Simulation summary

rhombohedral LaAlO3 [R-3c], Sr substituting for La, 1 in 8
functional: rVV10
remark: doubtful: it includes the strain energy of another functional's geometry
ΔE_sub: 3.2 eV

B2 Cl1 La1 O4 [No. 2], Ge_B defect (site 1 of 2), 1 in 8
functional: revPBE+U
cell spin magnetic moment: 0.999 Bohr magnetons
highest spin magnetic moment among all atomic sites: 0.333 Bohr magnetons

Cd1 Mg1 Se2 [No. 122], Mg_Cd^{0} defect, 32-atom cell, from the pure elements
functional: MS2
remark: doubtful: it includes the strain energy of another functional's geometry
E_f: -1.6 eV

Ge1 Pd1 Pt1 Si1 [No. 6]
functional: LAK
remark: doubtful: it includes the strain energy of another functional's geometry
Pt2GeSi–Pd2GeSi mixing energy (Pmc21 endmembers as reference): -15.74 meV atom⁻¹

Ge9 Si2 Sn1 [No. 8]
functional: PBEsol
Ge3Si–Ge3Sn mixing energy (Cm endmembers as reference): 8.625 meV atom⁻¹

Se8 Sn2 Ti1 Zr1 [No. 10], 2D slab, 1 layer
functional: PBE+D3(BJ)
avg. NN distance r_NN: 2.646 Å
thickness d from the bottommost to the topmost atom: 3.329 Å
cell length a: 3.676 Å
lattice parameter b: 13.23 Å

BiSb3SeTe5 [Cm]
functional: HSE06@PBE
calculated direct band gap: 0.607 eV

Ti2SO [Imm2]
functional: SevenNet-0+D3(BJ) (machine-learned potential)
formation enthalpy: -1.9 eV per atom

Ge1 Mg1 S4 Zn1 [No. 74]
functional: PBEsol
polycrystalline shear modulus in the Voigt-Reuss-Hill approximation: 23.87 GPa
E_Hill: 64.72 GPa
ν_H: 0.356
longitudinal sound velocity v_l (polycrystalline): 5.470 km s⁻¹
polycrystalline shear wave velocity: 2.589 km s⁻¹
Debye temperature Θ_D from the average sound velocity: 323.0 K

LiAgTa2Te6 [C2/m]
functional: PBE
remark: doubtful: it includes the strain energy of another functional's geometry
formation enthalpy: -0.4 eV per atom

trigonal PtBi2 [No. 157], V_Bi^{0} defect (site 3 of 3), 27-atom cell
functional: PBEsol
density of electronic states g(E) within roughly 0.4 eV on either side of the Fermi level: 0.450 states/eV per atom

(111) diamond cubic Si surface [No. 227], 12.5 Å film, hydrogen-capped
functional: r2SCAN
valence band maximum below the vacuum level: 4.9 eV

Ge2 O8 Si1 Sn1 [No. 65]
functional: PBEsol+D3(BJ)
calculated widest DOS gap near the Fermi level E_F: 1.622 eV
calculated energy separation between the highest filled and lowest empty states: 1.622 eV

Ag1 Ga1 O2 [No. 156]
functional: LDA
remark: without LO-TO splitting
maximum zone-center phonon frequency (no LO-TO splitting): 747 cm⁻¹
measured: Ag1 Ga1 O2 (3-layer polytype, R-3m): highest zone-centre phonon 674 cm⁻¹ (powder, Raman)

(010) As2 In3 P1 surface [No. 44], 6.3 Å film
functional: WC
calculated E_gap: 0.4 eV
measured: bulk As2 In3 P1 (alloy, F-43m): band gap 0.7 eV (0 K, transmission edge and photoluminescence)

Al, (11-20)-oriented film, about 10 Å thick, with Sc for the outermost Al
functional: PBE
density of electronic states g(E) within roughly 0.2 eV on either side of the Fermi level: 0.938 states/eV per atom

Co1 Fe2 Ni1 [No. 123]
functional: EAM (force field)
incompressibility: 141 GPa

NiGe [R-3m], (11-20) surface, 5.6 Å film
functional: LDA
specific surface energy: 1.1 J/m^2

ScBi2FeO6 [R3]
functional: r²SCAN+rVV10
remark: not the ground state
highest spin magnetic moment among all atomic sites: 3.868 Bohr magnetons

Ba1 O6 Ru1 Sr1 Zr1 [No. 8]
functional: MACE-MPA-0 (machine-learned potential)
polycrystalline shear modulus in the Voigt-Reuss-Hill approximation: 59.28 GPa
E_Hill: 153.6 GPa
highest Γ-point phonon frequency of the simulation cell: 620.1 cm⁻¹
Ba2ZrRuO6–Sr2ZrRuO6 mixing energy (C2/m endmembers as reference): 7.684 meV atom⁻¹
ν_H: 0.296
longitudinal sound velocity v_l (polycrystalline): 5.796 km s⁻¹

Au3 Cu1 In2, (110)-oriented film, about 8 Å thick, with Al for the outermost In
functional: LDA
remark: doubtful
density of electronic states g(E) within roughly 0.2 eV on either side of the Fermi level: 0.333 states/eV per atom

(11-20) Al2 In1 N4 Sc1 surface [No. 156], 6.6 Å film
functional: PBE
remark: doubtful: it includes the strain energy of another functional's geometry
specific surface energy: 1.4 J/m^2

Al2 In1 N3 [No. 8], V_N^{0} defect (site 5 of 6), 36-atom cell, from the pure elements
functional: PBE
E_f: 4.1 eV

BiSbSe2Te [C2/m]
functional: PBEsol+D3
remark: doubtful: the gap is so narrow that the bands may be inverted
hole eff. mass (directional harmonic avg.): 0.093 m0